formula	space group	system	functional	remark	volume [Å³ per atom]	experiment
hexagonal CSi	P63/mmc	-	GFN1-xTB (tight binding)	-	17	CSi (R3m): volume = 10.35 Å³/atom (diffraction)
3R-MoSSe	-	external pressure of 2 GPa	GFN1-xTB (tight binding)	doubtful: it relaxed to a cell whose proportions differ from the given one's by over 8%	18	-
hexagonal Ge2Ta	P6222	+1% axial strain in the [0001] direction	SevenNet-0 (machine-learned potential)	-	16	unstrained Ge2Ta (P6222): volume = 15.79 Å³/atom (diffraction)
SnSi3	Fmm2	-	DFT (PBEsol)	-	25	-
Y2ScGaN4	R-3m	-1.5% uniaxial strain along [1-100]	SevenNet-0+D3(BJ) (machine-learned potential)	-	12	-
monoclinic Co5NiPd	Cm	-2% biaxial strain parallel to (001)	MACE-MPA-0 (machine-learned potential)	-	11	-
Ta3Nb2VN6	P-6	-1% uniaxial strain along [0001]	PET-OMAD-S (machine-learned potential)	-	11	-
trigonal AlAs3Ga2In3P3	P31m	P31m site ordering, fraction of unlike pairs = 67%	DFT (r2SCAN)	-	24	-
trigonal Ge2Si	P3m1	+1.5% biaxial strain parallel to (0001)	SevenNet-l3i5 (machine-learned potential)	-	23	-
rhombohedral AlN5Sc2Y2	R3m	-	PET-OMAD-S (machine-learned potential)	-	12	-
rhombohedral Bi	-	-	DFT (PBEsol)	-	34	volume = 34.99 Å³/atom (4 K, diffraction)
cubic BiK2NbO6	Fm-3m	-	MACE-MPA-0 (machine-learned potential)	-	14	-
Ru2FeSi	Fm-3m	-	MACE-MPA-0 (machine-learned potential)	-	13	-
HfZrSe4	R-3m	-	PET-OMat-S (machine-learned potential)	-	22	-
rhombohedral ordered Sn0.375Si0.125Ge0.5	R3	+1% biaxial strain parallel to (0001)	GFN1-xTB (tight binding)	-	24	-
famatinite-type AsCu3Se4	-	+0.75% axial strain in the [001] direction	PET-OMat-S (machine-learned potential)	-	22	-